Simulation summary

Calculations on Hf3RuCN3 (No. 221) with PBEsol yield a volume of 11 Å³/atom.
Calculations on ordered In0.25Ga0.75As0.75Sb0.25 (No. 6) with r2SCAN yield a volume of 26 Å³/atom.
Calculations on Mg5ZnTe2SSe3 (No. 1) with r2SCAN yield a volume of 27 Å³/atom.
With OFR2, we obtain for BaMg3La2 (P4/mmm) a volume of 33 Å³/atom.
Calculations on NaBaAgPbSe4 (No. 82) with r2SCAN yield a volume of 30 Å³/atom.
With r2SCAN, we obtain for BaAg2SiTe3Se (No. 8) a volume of 31 Å³/atom.
Calculations on InGa2AlAs4 (Pmm2) (+2.4% biaxial strain in the (100) plane) with SevenNet-0 (machine-learned potential) yield a volume of 26 Å³/atom.
With r2SCAN, we obtain for pyrite PdSe2 a volume of 20 Å³/atom. Experimentally, PdSe2 (Pbca) has a volume of 21.20 Å³/atom (diffraction).
Calculations on MgY2S3 (P-3m1) with SevenNet-l3i5 (machine-learned potential) yield a volume of 21 Å³/atom.
Calculations on FeCoAl2 (No. 225) with PBEsol yield a volume of 11 Å³/atom.
With HSEsol, we obtain for Nb10SnPb (No. 12) (-0.75% uniaxial strain along [100]) a volume of 18 Å³/atom.
Calculations on ordered Sb2S1.5Se0.5Te (No. 160) with rVV10 yield a volume of 28 Å³/atom.
With HSE06, we obtain for TiNiPtAl (No. 216) a volume of 14 Å³/atom.
Calculations on ordered Rb0.5K0.5SnSb (No. 99) with r2SCAN+D3(BJ) yield a volume of 38 Å³/atom.
With r2SCAN, we obtain for CuBiZrS4 (Imma) (at 2 GPa) a volume of 22 Å³/atom.
With r2SCAN, we obtain for Mg3Hf5ZrIn3 (No. 2) a volume of 21 Å³/atom.
With PBEsol, we obtain for Ba2ZrSnO6 (No. 225) (at 6 GPa) a volume of 14 Å³/atom.
Calculations on Li3NbO4 (No. 139) (at 6 GPa) with PBEsol yield a volume of 8 Å³/atom. When Li3NbO4 (C2/m) at ambient pressure is measured, the volume is 9.39 Å³/atom (20 K, diffraction).
With HSE06, we obtain for B1 InSe (+1% uniaxial strain along [001]) a volume of 25 Å³/atom.
Calculations on Rb5CuSbAs (No. 160) with r2SCAN yield a volume of 37 Å³/atom.
Calculations on wurtzite CdSe (P63mc) (-1.5% biaxial strain in the (0001) plane) with PBEsol yield a volume of 28 Å³/atom. In the lab, unstrained CdSe (P63mc) shows a volume of 28.05 Å³/atom (diffraction).
Calculations on LiIrSe2 (No. 166) (-1.5% biaxial strain in the (11-20) plane) with PET-OMAD-S (machine-learned potential) yield a volume of 18 Å³/atom.
Calculations on SrIn2Ag3 (P6/mmm) with PBEsol yield a volume of 23 Å³/atom.
Calculations on La2S2Te (No. 71) with r2SCAN yield a volume of 36 Å³/atom.
With r2SCAN, we obtain for Mg2AuGaSe4 (No. 121) (at 6 GPa) a volume of 23 Å³/atom.
With r2SCAN, we obtain for Al2CO (P-4m2) (+1% biaxial strain in the (001) plane) a volume of 11 Å³/atom.
Calculations on ordered CeCoSi1.5Ge1.5 (No. 5) with r2SCAN yield a volume of 17 Å³/atom.
With SevenNet-0+D3(BJ) (machine-learned potential), we obtain for BaMgS2O8 (R-3) (+1.2% biaxial strain in the (10-10) plane) a volume of 13 Å³/atom.
Calculations on RuAgO3 (No. 47) with HSE06 yield a volume of 12 Å³/atom.
Calculations on ScCu5 (F-43m) with MACE-MPA-0 (machine-learned potential) yield a volume of 14 Å³/atom.
Calculations on CsGeSbI6 (P312) (at 4 GPa) with HSE06 yield a volume of 40 Å³/atom.
Calculations on Ag2CdSiS2Se2 (No. 42) with HSE06 yield a volume of 24 Å³/atom.